Calculated properties

In experiments on undoped C (diamond, Fd-3m), the band gap is 5.47 eV. When P substituting for C in C [Fd-3m] (1 in 32) is calculated with r²SCAN+D3(BJ), the calculated largest E_g near the Fermi energy is 3.872 eV and the calculated electronic gap between occupied and empty levels is 0.000 eV.
When a sheet of BiAsSe2Te [R3m] (1 layer) is calculated with PBE+D3(BJ), the calculated min. direct gap is 1.245 eV.
When the β-Si3N4 (0001) surface [P63/m] (7.3 Å thick layer) is calculated with LDA, the valence band maximum below the vacuum level is 6.20 eV.
We ran LDA on an Al_i^{0} center in zincblende AlP (Al-rich limit, 54-atom supercell) and found that its E_f is 3.35 eV.